Computed values

Crystal & Space group & System & expt. & Method & Remark & Result \\
\hline
Ag$_{2}$SiSe$_{3}$ & Cc & under 1.5 GPa & - & DFT (PBEsol) & - & ρ 6.083 g/cm^3; mean NN distance 2.367 angstrom; distance from selenium to the closest atom in its first coordination shell 2.241 angstrom; distance from selenium to the furthest atom in its first coordination sphere 3.581 angstrom; ΔV/V$_{0}$ -8.308 % \\
La2CoO4 & Cmce & spins ferromagnetic & La2CoO4 (Cmce): ordered moment 2.9 μB (for Co) & HSE06 hybrid DFT & - & maximum site-projected spin moment 0.932 μ_B \\
Ru$_{3}$Ti & I4/mmm & - & - & DFT (PBEsol) & - & V/N 13.8 Å³/atom \\
Nb$_{3}$TiS$_{4}$Se$_{4}$ & P3m1 & - & - & rVV10 & doubtful: two programs disagree under rVV10 & net magnetic moment μ 0.14 Bohr magnetons per atom \\
PuAl3 & Pm-3m & +4.5% biaxial strain in the (001) plane, other dimensions held & - & r²SCAN+SOC & - & net magnetic moment μ 0.00 Bohr magnetons per atom \\
CuGe$_{2}$Sb$_{3}$ & Cc & under 1 GPa & - & r2SCAN meta-GGA & - & calculated band gap E$_{g}$ 0.00 eV \\
LaAg2Zn & C2/c & - & - & DFT (PBEsol) & - & calculated band gap E$_{g}$ 0.00 eV \\
Al$_{5}$Mn$_{3}$ & Cmmm & under biaxial strain of -0.75% in the (001) plane & - & DFT (PBEsol) & - & lattice constant a 7.475 angstrom; cell length b 7.517 angstrom; unit-cell edge length c 3.788 angstrom; ρ 4.677 g/cm^3; mean NN distance 2.586 angstrom; distance from manganese to the closest atom in its first coordination shell 2.544 angstrom \\
IrSn2 & I4/mcm & on the lattice of CoSn2 & - & BEEF-vdW & - & density of states N(E) averaged over approximately E$_{F}$ ± 0.2 eV 0.302 states/eV per atom \\
Zn$_{2}$MgSeTe$_{2}$ & P3m1 & - & - & HSE06 hybrid DFT & - & V/N 28.3 Å³/atom \\
ordered Li$_{4}$Sn$_{0.5}$Si$_{0.5}$O$_{4}$ & Amm2 & - & - & DFT (PBEsol) & doubtful & m$_{h}$* (harmonic average over directions) 5.825 mₑ \\
ordered WTe$_{0.75}$Se$_{1.25}$ & Cm & - & - & rev-vdW-DF2 & doubtful & electron effective mass 0.48 mₑ \\
PtCoNi2Al4 & Amm2 & - & - & r2SCAN meta-GGA & doubtful: it includes the strain energy of another functional's geometry & ΔH$_{f}$ -0.74 eV atom⁻¹ \\
CuCo & Pmma & - & - & DFT-LDA & - & density of states N(E) averaged over approximately E$_{F}$ ± 0.2 eV 0.993 states/eV per atom; Fermi-surface average of v$_{F}$ 2.582 10⁵ m/s; spin polarisation in the vicinity of the Fermi level -66.08 %; maximum site-projected spin moment 1.608 μ_B \\
Sn$_{2}$Cu$_{3}$Co$_{3}$ & Amm2 & - & - & PET-OMat-S (machine-learned potential) & - & ΔH$_{f}$ 0.08 eV atom⁻¹ \\
CuCd2AlTe4 & I-42m & - & - & DFT (PBEsol) & - & V/N 30.4 Å³/atom \\
VMo$_{2}$Si$_{2}$ & P4/mbm & - & - & LDA (VWN) & - & density of states N(E) averaged over approximately E$_{F}$ ± 0.2 eV 0.855 states/eV per atom \\
ordered Ta$_{2}$In$_{0.5}$Ga$_{0.5}$ & C2/m & - & - & r2SCAN meta-GGA & - & mean Ta-site bond distance (CN = 12) 2.982 angstrom \\
C5H5BrClN & Pca21 & at 0.5 GPa & - & r²SCAN+D3(BJ) & without LO-TO splitting & top zone-centre optical mode 3236 cm-1 \\
GaCs$_{2}$H$_{4}$F & P4/mmm & - & - & RS-DDH & - & calculated band gap E$_{g}$ 3.02 eV \\
Au$_{3}$PSe$_{4}$ & Pmn2$_{1}$ & - & - & PET-MAD-S 1.6 (machine-learned potential) & - & ΔH$_{f}$ -0.01 eV atom⁻¹ \\
cubic TiS2 & Fd-3m & -2.4% uniaxial strain along [001] & unstrained TiS2 (C2/m): volume 39.12 Å³/atom (diffraction) & PET-MAD-S 1.6 (machine-learned potential) & - & V/N 19.4 Å³/atom \\
Cu$_{2}$AgIr$_{3}$ & P3m1 & - & - & MACE-MPA-0 (machine-learned potential) & - & lowest optical phonon frequency at Γ (imaginary shown as negative) 34.76 cm-1 \\
ordered Ba$_{0.25}$Ca$_{0.75}$MgSbH & I4mm & - & - & vdW-DF2 & - & calculated direct band gap 0.604 eV \\
Pt$_{5}$Co$_{3}$ & Pmm2 & - & - & EAM (force field) & - & lowest optical phonon frequency at Γ (imaginary shown as negative) 40.37 cm-1 \\
Ge$_{3}$Cl$_{4}$Br$_{2}$ & P-3m1 & using the Sn$_{3}$Cl$_{4}$Br$_{2}$ cell parameters & - & DFT-LDA & - & electron effective mass 0.63 mₑ \\
Sc$_{8}$AsP$_{3}$Te$_{4}$ & R-3m & using the Sc$_{8}$AsP$_{3}$Se$_{4}$ cell parameters & - & r²SCAN+SOC & - & density of states N(E) averaged over approximately E$_{F}$ ± 0.4 eV 0.375 states/eV per atom \\
MnFe6Ge & P-6m2 & +3.6% uniaxial strain along [11-20], other dimensions held & - & r2SCAN meta-GGA & - & net magnetic moment μ 2.48 Bohr magnetons per atom \\
NbO2 & Fm-3m & - & NbO2 (tetragonal, I41/a): bulk modulus 234.55 GPa (298 K, isothermal, Hill average from single-crystal constants, ultrasonic pulse) & DFT (PBEsol) & - & bulk modulus 286 GPa \\
Pt$_{3}$RuSr$_{2}$Si$_{4}$ & P-4m2 & - & - & HSE06 hybrid DFT & - & lowest optical phonon frequency at Γ (imaginary shown as negative) 70.51 cm-1 \\
AgNCO & R3m & using the NaNCO cell parameters & - & HSE06 hybrid DFT & - & electron effective mass 0.68 mₑ \\
URuGa & P-62m & +2.25% uniaxial strain along [0001] & - & DFT (PBEsol) & - & density of states N(E) averaged over approximately E$_{F}$ ± 0.2 eV 1.760 states/eV per atom; spin polarisation in the vicinity of the Fermi level 51.35 %; maximum site-projected spin moment 1.324 μ_B; strain-induced change in total energy 2.689 meV/atom; longitudinal stress in uniaxial tension (+) or compression (−) 2.513 GPa \\